Calculated properties

Calculations on substitutional Te on the P site (4-fold site) in gold phosphide Au2P3 (C2/m) (dopant: Te, 8.33%) with DFT-PBEsol yield a lattice constant a of 5.858 Å, a lattice constant b of 14.71 Å, a lattice constant c of 4.777 Å, a mean distance from the doped site to its 4 nearest neighbours of 2.595 Å and a change in volume per atom of 4.942 %.

With DFT-PBE, we obtain for substitutional Mn on the Co site in Ti-Fe-Co compound Ti2FeCo (P4/mmm) (dopant: Mn, 25%) a density of states within about 0.4 eV of the Fermi level of 0.611 states/eV per atom, a spin polarisation near the Fermi level of 28.95 %, a net spin moment of the cell of 1.916 μB and a largest spin moment on one atom of 0.719 μB.

With DFT (LDA), we obtain for SnSi4CGe4(100) (Imm2) (5.7 Å thick film) a density of states within about 0.2 eV of the Fermi level of 0.321 states/eV per atom.

When Ga2AlN3 (alloy, P63mc) is measured, the band gap is 4.09 eV (film, photoluminescence peak). With DFT-r2SCAN, we obtain for the gallium aluminum nitride Ga2AlN3 (P3m1) a calculated widest gap near the Fermi level of 2.949 eV and a calculated gap between filled and empty levels of 2.949 eV.

With DFT-PBE, we obtain for MnP-type palladium monogermanide(001) (Pnma) (12.4 Å thick film) a calculated band gap of 0.00 eV.

With DFT-PBEsol, we obtain for the (11-20) surface of LiGaSe2 (R3m) (4.1 Å film) an ionization energy of 6.30 eV.

With PBE+D3(BJ), we obtain for Janus SnSSe (P3m1) a volume of 23.9 Å³/atom.

Calculations on B1 indium mononitride with DFT-PBE (remark: doubtful) yield a density of states within about 0.2 eV of the Fermi level of 0.026 states/eV per atom.